Simulation summary

Within PBE0, NaSrHf7O16 (P1) (remark: the magnetic order is undecided) is found to have a largest atomic moment of 0.78 μB and a magnetisation of 0.04 T. The (110) surface plane of half-Heusler RhTiSb was studied in r2SCAN+rVV10, where its surface energy equals 1.92 J/m2. Within r2SCAN+rVV10, Ge2Sb2Se5 (P-3m1) is found to have a calculated least direct gap of 0.31 eV. Within r²SCAN, Ba8Sr2AgAu3O16 (P-4m2) is found to have a formation energy of -2.08 eV/atom. monoclinic In7FeCu16O32 (C2) was studied in r2SCAN+U, where its volume equals 10.2 Å³/atom. Within DD-r2SCANH with spin-orbit coupling, monoclinic Be2MgTe3 (Cc) is found to have an excess of the least direct gap over the band gap by DD-r2SCANH of 0.59 eV. Within r²SCAN, cubic Ga12NiDy4 (Im-3m) is found to have a volume of 18.1 Å³/atom. The (0001) surface plane of trigonal W18CoZn17N36 (P-3m1) was studied in r²SCAN, where its surface energy equals 1.86 J/m2. Within r2SCAN, against HSE06's band edges, Cu(i) in pyrochlore lanthanum hafnate (Fd-3m) is found to have a defect's donor level, below the conduction-band bottom of 1.42 eV, a defect's acceptor level, above the valence-band top of 4.57 eV and a defect's deepest level, from the nearer band edge of 1.81 eV. tetragonal Mg2GeN2 (P4_2/mbc) was studied in r²SCAN, where its net magnetic moment equals 0.00 μB/atom. tetragonal SnZnMgO4 (P4_122) was studied in r²SCAN, where its density equals 5.64 g/cm³, its energy above competing phases equals -16 meV/atom and its cohesive energy equals 4.68 eV/atom. Within r²SCAN, orthorhombic PdNd2O4 (Cmce) (remark: 4f levels left out) is found to have a calculated band gap of 0.40 eV. monoclinic ScMnBi2O6 (C2/c) was studied in r2SCAN+U, where its volume equals 13.1 Å³/atom. The (103) surface plane of tetragonal Pt4Zr3Sb4 (I-42m) was studied in r²SCAN, where its surface energy equals 1.48 J/m2. The (100) surface of SiSe2 (P21/c) was studied in the study of adsorption in HSE06 (starting from r2SCAN+rVV10's structures), where its adsorption energy of CO by HSE06 equals 0.02 eV. orthorhombic TlBF4 (thallium tetrafluoroborate) (Pnma) was studied in r2SCAN+rVV10, where its density equals 5.47 g/cm³, its energy above competing phases equals -154 meV/atom and its cohesive energy equals 4.88 eV/atom. Cu32Cd15CoO64 (P1) was studied in r2SCAN+U (remark: the magnetic order is undecided), where its largest atomic moment equals 2.68 μB and its magnetisation equals 0.03 T. orthorhombic Ni4ScP3 (Amm2) was studied in r²SCAN, where its density equals 6.15 g/cm³, its energy above competing phases equals 85 meV/atom, its cohesive energy equals 4.86 eV/atom and its states at Fermi level equals 0.47 per eV per atom. tetragonal PdBF5 (P4/n) was studied in r2SCAN+rVV10, where its net magnetic moment equals 0.00 μB/atom. cubic strontium hafnate (Pm-3m) was studied in r²SCAN, where its shear modulus equals 107 GPa and its Young's modulus equals 266 GPa. Measurements on SrHfO3 (Pnma) find a Young's modulus of 219.8 GPa (polycrystal). Measurements on SrHfO3 (orthorhombic perovskite, Pnma) find a shear modulus of 87.9 GPa (ceramic, 298 K, 91% dense, ultrasonic pulse-echo). tetragonal Au5Sc4La (P4/mmm) was studied in r2SCAN+rVV10, where its density equals 10.66 g/cm³, its energy above competing phases equals 15 meV/atom, its cohesive energy equals 4.85 eV/atom and its states at Fermi level equals 0.59 per eV per atom. Within r²SCAN, Ni(i) in cubic Ni7Mn (Fm-3m) (remark: with the framework broken) is found to have a binding energy of one added Ni atom of -4.14 eV. Within r²SCAN, neutral V(O) in tetragonal TaTiO4 (I4_1md) is found to have a change of the net moment by a vacancy of 0.00 μB. orthorhombic CuMg3Ca (Pnma) was studied in r²SCAN, where its density equals 2.52 g/cm³, its energy above competing phases equals 40 meV/atom, its cohesive energy equals 2.31 eV/atom and its states at Fermi level equals 0.53 per eV per atom.